DFT results

compound  symmetry  case  theory  theoretical lowest direct bandgap [eV]  measured
Ga2TeSe  #8  two-dimensional structure, 1 monolayer  HSE06@PBE  2.145  GaTe0.5Se0.5 (alloy, monoclinic, C2/m): band gap 1.8 eV (nanostructure, photoluminescence)
(010)-oriented Al2GaP2As surface  #44  thickness t = 5.9 Å  HSE06@PBE  1.483  -
In2TeS  #31  -  HSE06  1.675  -
(010)-oriented AlBN2 surface  #8  thickness t = 4.1 Å  HSE06@PBE  2.737  -
HfSSe  P3m1  -  PBE  1.649  -
InAlSeTe  P3m1  sheet, 2 layers  r2SCAN  0.927  -
AuHO2  #31  two-dimensional structure, number of layers: 5  HSE06@PBE  2.971  -
stishovite (SiO2)  P42/mnm  (100) surface, 6.3 Å film  HSE06@PBE  6.670  bulk SiO2 (P42/mnm): optical gap 8.75 eV (single crystal, 290 K, optical absorption threshold)
(11-20)-oriented wurtzite GaAs surface  -  thickness t = 10.1 Å  HSE06@PBE  1.689  bulk GaAs (sphalerite, F-43m): band gap 1.43 eV (at Γ)
Cs2ZrI6  Fm-3m  -  HSE06@PBE  3.031  -
(010)-oriented HgCd2STe2 surface  #44  thickness t = 4.5 Å  HSE06@PBE  1.874  -
SnZrS4  #10  -  HSE06  1.332  -
2H-WTe2  #194  -  LDA (VWN)  0.997  -
MoSeS  #6  -  HSE06@PBE  1.815  -
(110)-oriented zinc-blende SnC surface  -  H-terminated 7.1 Å slab  PBEsol  2.159  -
LiNbS3  R3c  (11-20) surface, 12.6 Å film  PBEsol  0.907  -